inverse perovskite Tm₃InN / GGA-PBE / cell volume per atom: 21.2 Å3/atom [observed: volume 20.87 Å³/atom (diffraction)]
ZrNbOs₂ (#225) / r²SCAN / cell volume per atom: 16.7 Å3/atom
RbNa2BO3 (Pmmn) / r²SCAN / cell volume per atom: 15.1 Å3/atom [observed: volume 13.81 Å³/atom (diffraction)]
CsSbP₂O₇ (#149) / r²SCAN / cell volume per atom: 16.3 Å3/atom
ZnBe₂N₂ (#38) / HSE / cell volume per atom: 8.8 Å3/atom
MgTiCu₂ (#129) / r²SCAN / cell volume per atom: 14.7 Å3/atom
CoF₄ (#13) / r²SCAN+U / cell volume per atom: 12.1 Å3/atom
La₃Pd₃GeP₂ (#194) / r²SCAN / cell volume per atom: 21.8 Å3/atom
NiO (#194) / r²SCAN+U / cell volume per atom: 9.2 Å3/atom [observed: NiO (Fm-3m): volume 9.11 Å³/atom (diffraction)]
NaB₂H₇ (#18) / r²SCAN / cell volume per atom: 8.7 Å3/atom
CeIBr₂ (#63) / r²SCAN+U / cell volume per atom: 34.9 Å3/atom
LiCaVO4 (I212121) / r²SCAN+U / cell volume per atom: 12.1 Å3/atom